First-principles data

## 2Ha-tantalum diselenide, spin-paired calculation
r²SCAN+rVV10 results
volume per atom: 22 Å^3/atom
expt.: TaSe2 (P63/mmc): volume = 21.58 Å³/atom (diffraction)

## (001) RuTa2 surface in I4/mmm, tetragonal
r2SCAN results
surface energy: 2.6 J/m^2

## PbY2Te4 in P2/m, (001) surface
r²SCAN+rVV10 results
surface energy: 0.3 J/m^2

## Ca2SnO4 in Pbam, (110) surface
r²SCAN+rVV10 results
ionisation energy I at the semilocal level: 4.74 eV
electron affinity at the semilocal level: 1.23 eV

## Sc3Te2Se2 in C2/m, monoclinic
r2SCAN results
surface energy γ of the lowest-energy face in its most stable termination: 0.34 J/m^2
WF of the most easily formed facet in its most stable termination: 4.33 eV

## TiS3 in P21/m, interstitial Ag
the study of a defect (r²SCAN+rVV10, against HSE06's band edges) results
formation energy of the defect with the Fermi level at mid-gap, under growth conditions that favour it: 1.18 eV
interstitial formation energy at mid-gap (elemental reference): 1.07 eV

## pentatungsten trisilicide (W5Si3) in I4/mcm, tetragonal, (321) surface plane
LDA results
surface energy: 2.8 J/m^2

## (111) Al2CuV surface in P4/mmm, tetragonal
r²SCAN+rVV10 results
surface energy: 1.9 J/m^2

## TlF in Pbcm
r²SCAN+rVV10 results
bulk modulus B0: 23 GPa
expt.: bulk modulus = 19.1 GPa

## lithium calcium aluminum fluoride (LiCaAlF6) in P-31c, trigonal
r2SCAN results
formation energy: -3.9 eV/atom

## (10-10) Sn6Fe6Sc surface in P6/mmm, hexagonal
r2SCAN results
remark: on the ScFe2Sn2 side of (10−10), C next to Fe and Sc, O to Fe, Sc and Sn
r2SCAN energy of CO2 fragments coadsorbed on neighboring sites: -2.00 eV

## CdCu2GeTe2S2 in C2, monoclinic
HSE06 results
calculated minimum direct band gap: 1.10 eV
calculated fundamental gap including spin–orbit effects: 1.01 eV

## CsDyZnO3 in Cmcm
HSE06 results
density ρ: 6.19 g/cm3
decomposition energy ΔEd (compound minus competing phases): 24 meV/atom

## Zr2MoN2 in P4/nmm
r2SCAN results
density ρ: 7.88 g/cm3
decomposition energy ΔEd (compound minus competing phases): 1 meV/atom
E_coh: 6.87 eV/atom
Fermi-level density of states: 0.21 per eV per atom

## Ga2Ag6Sr in P4/mmm, tetragonal
r²SCAN+rVV10 results
modulus of rigidity (G): 25 GPa
elastic modulus (E): 68 GPa

## LiNbTeO6 in R3
HSE06 with spin-orbit coupling results
ΔEg (smallest vertical gap minus band gap, HSE06 with SOC): 0.33 eV
SOC-induced band gap narrowing (HSE06): 0.00 eV

## AgMnO4 in P21/c
r2SCAN results
magnetization M: 0.0 Bohr magnetons per atom

## HfMoAl in Imma, (103) surface
r2SCAN results
surface energy: 2.2 J/m^2

## DyMgPd in P-62m
RPBE results
remark: −2.82 eV on another face
RPBE ΔE_ads(*O): -3.12 eV

## (001) Sc5PSe4 surface in I4/m, tetragonal
RPBE results
RPBE ΔE_ads(*N): -0.07 eV

## (010) IrTi3N surface in Imma, orthorhombic
r2SCAN results
surface energy: 2.5 J/m^2

## cubic CdO2 in Pa-3
r2SCAN results
formation energy: -0.7 eV/atom

## Mn4Ta2O9 in P-3c1, neutral O vacancy, O-rich
r2SCAN results
formation energy E_f: 5.6 eV

## Mo2Nb3Ta2 in I4/mmm, tetragonal
r2SCAN results
density ρ: 11.47 g/cm3
decomposition energy ΔEd (compound minus competing phases): 14 meV/atom
E_coh: 6.74 eV/atom
Fermi-level density of states: 1.06 per eV per atom

## (010) Hf2ScSb surface in Cmcm, orthorhombic, slab: large
r2SCAN results
r²SCAN ΔE_ads(H): -0.11 eV

## Nb3N2 in Immm, orthorhombic
r²SCAN+rVV10 results
modulus of rigidity (G): 120 GPa
elastic modulus (E): 316 GPa

## Cu4TlSe3 in P4/mmm, tetragonal
PBEsol results
density ρ: 7.79 g/cm3
Fermi-level density of states: 0.33 per eV per atom

## SbSi2Te4 in C2/m, monoclinic
r²SCAN+rVV10 results
density ρ: 5.66 g/cm3
decomposition energy ΔEd (compound minus competing phases): 223 meV/atom
E_coh: 3.10 eV/atom
Fermi-level density of states: 0.28 per eV per atom

## (210) B2 AlIr surface in Pm-3m, cubic
r²SCAN+rVV10 results
surface energy: 2.7 J/m^2

## Al2BiSe4 in P4/nnc, tetragonal
r2SCAN results
bulk modulus B0: 23 GPa

## β-sodium metavanadate in Pnma, orthorhombic
r²SCAN+rVV10 results
formation energy: -2.5 eV/atom
expt.: NaVO3 (monoclinic, C2/c): formation enthalpy = -1191.6 kJ/mol (298 K)

## YbV4O8 in P21/c
r2SCAN results
ECS flatness: 1.1
percentage of total facet area from the dominant form in the equilibrium morphology: 22 %
surface energy weighted by Wulff facet area fractions: 1.24 J/m^2
formation energy E_f of 5 nm NPs: -2.762 eV/atom